Computed values

We ran TPSS on rhombohedral As1 C1 Hf2 (No. 160) and found that its density of states within about 0.2 eV of the Fermi level is 0.592 states/eV per atom and its mean Fermi velocity is 4.054 10⁵ m/s. Measurements on OsB2 (Pmmn) at ambient pressure find a density of 12.828 g/cm³ (X-ray). Measurements on OsB2 (orthorhombic, Pmmn) find a = 4.685, b = 2.873, c = 4.077 Å (powder XRD, on the paper's own axes). When RuB2-type OsB2 (at 3 gigapascals) is calculated with r2SCAN, the lattice constant a is 2.866 Å, the lattice constant b is 4.671 Å, the lattice constant c is 4.064 Å, the density is 12.93 g/cm³, the mean distance to the nearest neighbour is 1.931 Å and the shortest distance from B to its first shell of neighbours is 1.816 Å. When trigonal ordered Mg0.5Cd0.5Mn2Te3 (No. 156) is calculated with HSEsol (remark: not the ground state), the largest spin moment on one atom is 4.550 μB. We ran MS0 on Na3HF2 (P-3m1) (remark: doubtful) and found that its hole mass (harmonic mean over directions) is 1.964 m_e.